Calculated properties

formula & symmetry & system & functional & remark & average volume per atom [Å^3/atom] & lab value \\
\hline
yttrium scandium aluminum nitride (YSc$_2$AlN$_4$) & Pmmm & - & DFT-LDA & - & 11.0 & - \\
Cu$_2$CdSnSSe$_3$ & Cm & - & optPBE-vdW & - & 24.9 & - \\
Ba₂LaRuO₆ & R3̄ & - & SevenNet-0 (machine-learned potential) & not the ground state & 16.1 & Ba2LaRuO6 (P-1): volume 15.59 Å³/atom (diffraction) \\
Al & Cmcm & - & optB88-vdW & - & 18.0 & Al (Fm-3m): volume 16.41 Å³/atom (diffraction) \\
CsHO & Cmc2$_1$ & -1.5% equibiaxial strain in (001) & DFT (PBEsol) & - & 17.2 & - \\
LaCN$_2$Br & P2$_1$/m & - & DFT (PBEsol) & - & 16.4 & - \\
potassium yttrium oxide (KYO$_2$) & P6$_3$/mmc & - & SCAN+rVV10 & - & 15.8 & - \\
barium vanadium phosphide (BaV$_2$P$_2$) & I4/mmm & - & PET-OMat-S (machine-learned potential) & - & 20.0 & - \\
gallium indium aluminum nitride (GaIn$_2$AlN$_4$) & I-4 & - & DFT-LDA & - & 12.7 & - \\
MgGeP$_2$ & I-42d & - & MACE-MPA-0 (machine-learned potential) & - & 22.3 & - \\
Ti2V3C4 & C2/m & at 8 GPa & HISS & - & 9.6 & - \\
magnesium zinc oxide (MgZn$_3$O$_4$) & Cmmm & -2.4% strain applied along the [100] axis & vdW-DF-cx & - & 9.7 & - \\
alpha-PbO2-type GeO$_2$ & - & - & DFT (r2SCAN) & - & 9.1 & GeO2 (P42/mnm): volume 9.20 Å³/atom (diffraction) \\
ZrHf$_2$S$_2$Se$_4$ & P3m1 & - & r2SCAN+D3(BJ)+SOC & - & 24.3 & - \\
Ca-Fe-Al compound CaFe$_2$Al$_3$ & P4/mmm & - & TM & - & 15.6 & - \\
AlB2N3 & P3m1 & +1% uniaxial strain along [11-20] & optPBE-vdW & - & 7.6 & - \\